Crystal & Symmetry & Case & Method & Remark & Result & observed \\
\hline
Ti4C3N & Pm-3m & - & SevenNet-l3i5 (machine-learned potential) & - & volume 10.1 Å³/atom & - \\
Zn6S5Te & Cm & - & DFT-HSE06 & - & volume 21.3 Å³/atom & - \\
BaLa2O3 & P-3m1 & - & DFT-PBEsol & - & enthalpy of formation -2.84 eV per atom & - \\
BaPtZn2Si & I4mm & constrained to the BaPtZn2Ge lattice & DFT-PBEsol & - & electronic density of states near the Fermi level (within about 0.2 eV) 0.431 states/eV per atom; intraband plasma frequency ωp (isotropic average) 4.402 eV; in-plane Drude plasma frequency 4.101 eV; Drude plasma energy ħω_p along the c axis 4.949 eV; ρ0λ averaged over transport directions 17.48 10⁻¹⁶ Ω m²; product of resistivity and electron mean free path in the ab plane 17.30 10⁻¹⁶ Ω m² & - \\
GaAlNP & R3m & (0001) in-plane biaxial strain of +0.5% & MACE-MPA-0 (machine-learned potential) & - & volume 16.0 Å³/atom & - \\
BaTe & Pm-3m & -1.5% biaxial strain in the (001) plane & DFT-PBEsol & - & volume 35.3 Å³/atom & unstrained BaTe (Fm-3m): volume 42.62 Å³/atom (diffraction) \\
CsAlSeS & Ama2 & -0.5% [001] uniaxial strain & TM & - & E_strain 0.033 meV/atom; axial stress under uniaxial loading (tensile positive) -0.043 GPa & - \\
Be5Sc & P6/mmm & - & rMS-RPBEl & - & electronic density of states near the Fermi level (within about 0.2 eV) 0.274 states/eV per atom & - \\
SnCdSe2 & P63mc & - & optB88-vdW & doubtful: it includes the strain energy of another functional's geometry & enthalpy of formation -0.34 eV per atom & - \\
CaSn2Te3 & P-3m1 & - & r²SCAN+SOC & - & mh* (harmonic average over directions) 0.104 m_0 & - \\
CsZnSb & F-43m & - & DFT-PBEsol & doubtful: the cell is unstable against strain in DFT & stiffness matrix element C11 68.50 GPa; stiffness matrix element C12 5.81 GPa; stiffness matrix element C44 -20.71 GPa & - \\
MgCdZn3Se5 & R3m & - & DFT-PBEsol & - & mh* (harmonic average over directions) 0.313 m_0; shear modulus (VRH average) 20.88 GPa; Young's modulus E in the Hill approximation 55.87 GPa; stiffness matrix element C11 90.28 GPa; stiffness matrix element C12 41.21 GPa & - \\
TlHI2 & I4/mcm & - & DFT-r2SCAN & - & enthalpy of formation -0.50 eV per atom & - \\
RbMg4Sb3 & P4/mmm & under 2 GPa & DFT-HSE06 & - & theoretical band gap 1.14 eV & - \\
Pb7C3 & Imm2 & - & DFT-HSE06 & - & electronic density of states near the Fermi level (within about 0.2 eV) 0.299 states/eV per atom & - \\
N (nitrogen) & C2/c & under 2 GPa & HISS & - & theoretical band gap 10.25 eV & N2 (Pa-3): optical gap 8.5 eV (film, 6 K, VUV absorption) \\
NiCuAl2 & Cm & - & SevenNet-0 (machine-learned potential) & without LO-TO splitting & highest Γ-point phonon frequency 321 cm^-1 & - \\
YAgSSe & P21 & - & DFT-PBEsol & without LO-TO splitting & highest Γ-point phonon frequency 290 cm^-1 & - \\
Na2InGaSe4 & I-4 & - & DFT-HSE06 & - & theoretical direct band gap 2.569 eV & - \\
NaCaLuH6 & P-6 & - & r²SCAN+rVV10 & - & volume 10.6 Å³/atom & - \\
AgAl2S3I & Cm & - & DFT-HSE06 & - & theoretical direct band gap 2.935 eV & - \\
Al4PAs2Sb & R3m & - & MS0 & - & electron band mass 0.34 m_0 & - \\
Li2Tl2STe3 & C2 & +0.5% biaxial strain in the (001) plane & DFT-HSE06 & - & theoretical band gap 1.34 eV & - \\
ScMo2B4 & Immm & - & BEEF-vdW & - & electronic density of states near the Fermi level (within about 0.2 eV) 0.250 states/eV per atom & - \\
Ba2Bi2O2TeS2 & C2/m & - & DFT-PBEsol & - & average high-frequency dielectric constant 8.958; orientationally averaged refractive index in the long-wavelength limit 2.993 & - \\
GeBi2Te4 & R-3m & -3.6% [1-100] uniaxial strain & r²SCAN+rVV10 & - & c-axis length 42.56 angstrom; density 7.407 g/cm³; mean nearest-neighbour (NN) spacing 2.995 angstrom; minimum first-shell coordination distance d_min of Te 2.960 angstrom; maximum first-shell bond length around tellurium 3.255 angstrom; mean strain normal to the load axis 1.167 % & unstrained GeBi2Te4 (hexagonal, R-3m): density 7.54 g/cm³; unstrained GeBi2Te4 (trigonal, R-3m): c = 41.27 Å \\
V5Ni & Cmmm & - & DFT-HSE06 & - & electronic density of states near the Fermi level (within about 0.2 eV) 0.802 states/eV per atom & - \\
Ag2ZnSnS4 (silver zinc tin sulfide) & I-42m & - & DFT-HSE06 & - & cell length a 5.515 angstrom; c-axis length 12.22 angstrom; density 4.718 g/cm³; mean nearest-neighbour (NN) spacing 2.426 angstrom; mean nearest-neighbour (NN) distance of silver for a coordination number of 4 2.564 angstrom & a = 5.786, c = 10.829 Å (pirquitasite, stannite type); Ag2ZnSnS4 (pirquitasite, I-4): density 4.822 g/cm³ (calculated from X-ray cell, X-ray diffraction) \\
NaAl2S3I & Cm & -2.25% equibiaxial strain in (001), other strain components zero & DFT-PBEsol & - & static εr 7.0 & - \\
Sr3CaS4 & Pm-3m & - & rev-vdW-DF2 & - & volume 26.6 Å³/atom & - \\
CsTaTeO6 & P312 & - & DFT-r2SCAN & - & theoretical direct band gap 2.792 eV & - \\
Sb2O5 (antimony(V) oxide) & Fdd2 & (001) in-plane biaxial strain of -1% & DFT-HSE06 & - & theoretical direct band gap 2.960 eV & - \\